We ran PBEsol on HgZn3S2Te2 [P3m1] and found that its Hill-averaged shear modulus GH is 19.35 GPa, its Young's modulus (Voigt–Reuss–Hill average) is 51.92 GPa, its stiffness matrix element C11 is 78.54 GPa, its stiffness matrix element C12 is 41.32 GPa, its stiffness matrix element C13 is 35.80 GPa and its stiffness matrix element C33 is 112.4 GPa.
We ran AM05 on wolframite InTaO4 and found that its cell volume per atom is 12.1 A^3/atom. In the lab, InTaO4 (P2/c) shows a volume of 11.98 Å³/atom (diffraction).
We ran optPBE-vdW on Sc3AlSi2 [No. 71] and found that its heat of formation is -0.68 eV per atom.
When Au3Cd [No. 221] is calculated with MS-B86bl, the electronic density of states near the Fermi level (within about 0.2 eV) is 0.311 states/eV per atom.
We ran LDA on Ba2IrZnO6 [No. 225] (+1% biaxial strain in the (001) plane) (remark: not the ground state) and found that its magnetic moment is 0.20 μB/atom.
We ran HISS on Au2Al [P-62m] (remark: doubtful: differences from other cells or methods may come from unequal k-meshes, smearings or other settings) and found that its electronic density of states near the Fermi level (within about 0.2 eV) is 0.233 states/eV per atom.
When Pb2Ge3 [No. 166] is calculated with LDA, the electronic density of states near the Fermi level (within about 0.2 eV) is 0.299 states/eV per atom.
When Y2CoZnC [No. 123] is calculated with PBEsol+DMFT, the largest long-lived d-shell local moment in the paramagnetic state is 0.169 Bohr magnetons, the largest instantaneous d-shell moment m_inst is 1.482 Bohr magnetons and the quasiparticle mass renormalization is 1.143.
We ran r2SCAN on CoNi3Cu2 [No. 156] and found that its cell volume per atom is 10.8 A^3/atom.
When Be2Nb [P6/mmm] is calculated with HSE06, the minimum optical phonon frequency ω_min at the Γ point (imaginary modes negative) is 424.4 cm⁻¹.
We ran rSCAN on MoCu2 [P6/mmm] and found that its electronic density of states near the Fermi level (within about 0.2 eV) is 0.866 states/eV per atom and its mean Fermi speed is 3.016 10⁵ m/s.
We ran r2SCAN+D4 on wurtzite CdSe and found that its cell volume per atom is 28.5 A^3/atom. In the lab, CdSe (P63mc) shows a volume of 28.05 Å³/atom (diffraction).
We ran MACE-MPA-0 (machine-learned potential) on Mn8B3C [P422] and found that its bulk modulus B0 is 233 GPa.
We ran r2SCAN on HfSnPtSeS5 [No. 1] (remark: doubtful: it includes the strain energy of another functional's geometry) and found that its mixing enthalpy with respect to P312 HfSnPtS6 and P312 HfSnPtSe6 is -1.199 meV per atom.
When In2Ga3AlNP5 [Cm] is calculated with PBEsol, the Hill-averaged shear modulus GH is 44.42 GPa, the Young's modulus (Voigt–Reuss–Hill average) is 113.4 GPa, the Γ-point frequency of the computational cell's topmost phonon branch is 537.1 cm⁻¹, the mixing enthalpy with respect to Cm In5AlNP5 and Cm Ga5AlNP5 is -11.10 meV per atom, the polycrystalline Poisson's ratio ν (Hill average) is 0.276 and the Vickers hardness predicted by an empirical model is 6.707 GPa.
When LiCuIn2Te4 [No. 82] is calculated with LDA, the mixing enthalpy with respect to I-42d CuInTe2 and I-42d LiInTe2 is 4.948 meV per atom and the Γ-point frequency of the computational cell's topmost phonon branch is 376.2 cm⁻¹.